Compound, Space group, System, Method, Remark, Result, experimental value
La5Sn2Ge (lanthanum tin germanide), Pbam, "(010) facet, slab thickness = 12.7 Å", mBEEF, -, average DOS within approximately ±0.2 eV of the Fermi level 0.857 states/eV per atom, -
Sc6Sn2N, Fm-3m, -, PET-MAD-S 1.6 (machine-learned potential), -, E_f -0.9 eV per atom, -
InGaTe (indium gallium telluride), P3m1, "(11-20) facet, slab thickness = 6.2 Å", DFT (LDA), -, average DOS within approximately ±0.2 eV of the Fermi level 0.190 states/eV per atom, -
SrPd2Sb, Pnma, -, r2SCAN+SOC, -, average DOS within approximately ±0.4 eV of the Fermi level 0.304 states/eV per atom, -
GeO2, I-4, "O-site P (P_O) (site 2 of 2), on 1 of 24 sublattice sites", MACE-MPA-0 (machine-learned potential), -, energy of substitution 4.4 eV, -
W2Mo2S5Te3, P3m1, "neutral interstitial O atom (O_i), 48-atom supercell, elemental reference states", DFT-HSE06, doubtful: it includes the strain energy of another functional's geometry, energy of formation -0.5 eV, -
CdSe, P42/mnm, -, B1WC, -, absorption edge at α = 10 μm⁻¹ 3.075 eV; refractive index at a wavelength of 193 nm 2.137; 193 nm extinction coefficient 1.321, "CdSe (P63mc): refractive index 2.5 (single crystal, at 10000 nm)"
Fr2TaOCl5 (100) surface, I4mm, slab thickness = 10.6 Å, HISS, -, E_vac − E_CBM 3.5 eV, -
intermetallic Sc2AgGa2, P4/mbm, "neutral Ga vacancy (V_Ga), 30-atom supercell, elemental reference states", r2SCAN+D3(BJ), -, energy of formation 2.0 eV, -
Sr2SnI6 (strontium tin iodide), C2/m, "sheet, 1 ML", r2SCAN+D3(BJ), -, average electron effective mass 0.50 m0, -
Ca3YZr2N6 (calcium yttrium zirconium nitride), C2/m, "(010) facet, slab thickness = 5.0 Å", DFT-PBEsol, -, average DOS within approximately ±0.2 eV of the Fermi level 0.581 states/eV per atom, -
Zr6CO2, -, "(10-10) film, thickness ≈ 15 Å, indices referred to the ordered cell, N substituted for the outermost O", DFT-r2SCAN, -, average DOS within approximately ±0.2 eV of the Fermi level 0.731 states/eV per atom, -
intermetallic La2Pd4ZnHg3, C222, -, r2SCAN+SOC, doubtful: it includes the strain energy of another functional's geometry, enthalpy of mixing ΔH_mix from the I4/mmm end members LaPd2Zn2 and LaPd2Hg2 1.104 meV atom⁻¹, -
HfW2TiSi4 (hafnium tungsten titanium silicide), Pm, "Si-site Al (Al_Si) (site 1 of 4), on 1 of 16 sublattice sites", DFT (LDA), doubtful: it includes the strain energy of another functional's geometry, energy of substitution 0.8 eV, -
Ga5Al2As6Sb, Cm, "neutral Sb antisite on the As site (Sb_As) (site 6 of 6), 42-atom supercell, elemental reference states", DFT-PBEsol, doubtful: it relaxed to a cell whose proportions differ from the given one's by over 8%, energy of formation 0.5 eV, -
scheelite-type BaMoO4, -, "Mo-site Ga (Ga_Mo), x_Ga = 25%", GW (G0W0@r2SCAN), -, calculated largest spacing between adjacent energy levels near the Fermi level 3.465 eV; calculated HOMO-LUMO energy gap ΔE_HL 1.300 eV, "BaMoO4 (I41/a): optical gap 4.43 eV (at an unstated temperature, by optical absorption, on a single crystal)"
intermetallic LaAgGa6, P4/mmm, -, DFT-HSE06, -, average DOS within approximately ±0.4 eV of the Fermi level 0.206 states/eV per atom, -
Y5Bi4S (yttrium bismuth sulfide), I4/m, "(110) facet, slab thickness = 20.4 Å", HSEsol, doubtful: it includes the strain energy of another functional's geometry, surface energy 0.9 J/m², -
inverse Heusler Mn2CoGe, -, "Mn-site Mg (Mg_Mn) (next to 4 Ge and 4 Mn), x_Mg = 25%", PBEsol+DMFT, -, long-time d-shell moment in the paramagnet (maximum over sites) 3.184 μB; highest instantaneous on-site magnetic moment of the d electrons 3.393 μB, -
AgCuPS4, I-4, "P-site Ge (Ge_P), on 1 of 5 sublattice sites", DFT-HSE06, -, average DOS within approximately ±0.4 eV of the Fermi level 0.500 states/eV per atom, -
corundum-type Mg4Ta2O9, -, -, DFT-PBEsol, -, atomic volume 11 A^3/atom, volume 10.82 Å³/atom (diffraction)
Zr5S8 (zirconium sulfide), C2/m, "neutral Zr vacancy (V_Zr) (site 3 of 3), Zr-rich case, periodic cell with 26 atoms", PET-MAD-S 1.6 (machine-learned potential), -, energy of formation 3.3 eV, -
stannite-type Cu2CoSnS4, -, -, DFT-r2SCAN, -, largest local magnetic moment (spin contribution) 2.304 μB, -
Ba2AgHg3Ga6, P-6m2, -, DFT-PBEsol, -, E_f -0.3 eV per atom, -
ZrU3S4Se4, Pm, -, DFT-HSE06, -, net magnetization 0.5 μB per atom, -
brownmillerite Sr2In2O5, Ima2, "Zr substituting for In (6-fold site), 1 in 8", DFT-r2SCAN, -, length of lattice vector a 15.95 Å; unit-cell parameter b 6.052 Å; lattice constant c 5.848 Å; ⟨d⟩ from the doped site to its 6 NNs 2.100 Å; relative variation of the volume per atom 0.550 %, -
SrCrMn2F8, Cmmm, "(100) surface, 7.0 Å film", AM05, not the ground state, ionization potential 3.5 eV, -
LaBiPbSnO6, R3, -, PBEsol+D3, -, average electron effective mass 0.86 m0, -
FeAsTe, P21/c, "(010) surface, 6.0 Å film", DFT-HSE06, -, calculated energy gap 1.2 eV, -
Li2PdI6 (lithium palladium iodide), P-31m, -, rVV10, -, calculated lowest direct band-gap energy E_dir 0.571 eV, -
ZrRhCuSi2 (zirconium rhodium copper silicide), I-4m2, "(100) facet, slab thickness = 5.6 Å", SG4, doubtful: it includes the strain energy of another functional's geometry, surface energy 2.4 J/m², -
Ta2TiC3, P-3m1, -, TM, -, average DOS within approximately ±0.4 eV of the Fermi level 0.305 states/eV per atom, -